{"compound": "PtCoO2", "space_group": "R-3m", "system": "(11-20) surface, 5.6 Å film", "method": "PBEsol", "work function [eV]": 4.92}
{"compound": "protactinium dicarbide(001) surface", "space_group": "No. 139", "system": "6.1-Å-thick slab", "method": "LDA", "work function [eV]": 4.40}
{"compound": "dihafnium sulfide(10-10) surface", "space_group": "No. 194", "system": "11.6-Å-thick slab", "method": "LDA", "work function [eV]": 4.11}
{"compound": "PdSb2", "space_group": "Pa-3", "system": "(111) surface, 7.5 Å film", "method": "PBE", "work function [eV]": 4.23}
{"compound": "Al4 Ni3 Pt1(100) surface", "space_group": "No. 65", "system": "8.7-Å-thick slab", "method": "PBEsol", "work function [eV]": 4.27}
{"compound": "manganese dioxide", "system": "(100) film, thickness t ≈ 9 Å", "method": "PBEsol", "remark": "not the ground state", "work function [eV]": 6.53}
{"compound": "Al3Ni2", "system": "(0001) film, about 10 Å thick, with Ti for the outermost Al", "method": "PW91", "work function [eV]": 1.75}
{"compound": "Ta1 W1", "system": "(100) film, thickness t ≈ 10 Å", "method": "PBEsol", "work function [eV]": 4.11}
{"compound": "C40 niobium disilicide(0001) surface", "system": "8.8-Å-thick slab", "method": "PBE", "work function [eV]": 4.17, "measured": "NbSi2 (P6222): work function 4.18 eV (298 K)"}
{"compound": "dinickel boride(101) surface", "space_group": "No. 140", "system": "6.5-Å-thick slab", "method": "PBE", "work function [eV]": 4.85}
{"compound": "C2 Si1 Ta1(11-20) surface", "space_group": "No. 160", "system": "9.6-Å-thick slab", "method": "r²SCAN", "work function [eV]": 4.00}
{"compound": "ordered Ga0.6Al0.4P0.2Sb0.8(100) surface", "space_group": "No. 44", "system": "6.4-Å-thick slab", "method": "PBE", "work function [eV]": 4.57}
{"compound": "Ga4 Ni3(110) surface", "space_group": "No. 12", "system": "10.9-Å-thick slab", "method": "vdW-DF-C09", "work function [eV]": 4.22}
{"compound": "Al2 Sc1 Ta1(100) surface", "space_group": "No. 31", "system": "7.6-Å-thick slab", "method": "PBEsol", "work function [eV]": 3.52}
{"compound": "S2 Se2 Sn1 Zr1", "space_group": "No. 6", "system": "sheet, 1 monolayer", "method": "LDA", "remark": "doubtful", "work function [eV]": 6.29}
{"compound": "Ni1 Si2 Ti1(100) surface", "space_group": "No. 59", "system": "5.8-Å-thick slab", "method": "PBEsol", "work function [eV]": 4.61}
{"compound": "iron", "system": "(001) film, thickness ≈ 13 Å, Mo substituted for the outermost Fe", "method": "PBE", "work function [eV]": 4.66}
{"compound": "Mo1 N2 Ti1(11-20) surface", "space_group": "No. 187", "system": "8.7-Å-thick slab", "method": "PBE", "work function [eV]": 4.00}
{"compound": "ordered PtNiGe0.5Si0.5(11-20) surface", "space_group": "No. 156", "system": "5.9-Å-thick slab", "method": "PBEsol", "work function [eV]": 4.93}
{"compound": "Ir2 Ni1(0001) surface", "space_group": "No. 164", "system": "19.2-Å-thick slab", "method": "PBE", "work function [eV]": 5.52}
{"compound": "B2 nickel monoaluminide(110) surface", "system": "8.2-Å-thick slab", "method": "PBE", "work function [eV]": 4.73, "measured": "work function 4.81 eV (CsCl structure (B2), (110) face, photoemission low-energy cutoff)"}
{"compound": "Fe2 Ru1(001) surface", "space_group": "No. 69", "system": "18.7-Å-thick slab", "method": "PBE", "work function [eV]": 4.62}
{"compound": "Re1 Si4 V1", "system": "(100) film, film thickness ca. 8 Å, Miller indices {001} referred to the underlying tetragonal lattice", "method": "vdW-DF-cx", "work function [eV]": 4.46}
{"compound": "Ce1 P2 Rh2(100) surface", "space_group": "No. 129", "system": "8.2-Å-thick slab", "method": "WC", "work function [eV]": 3.99}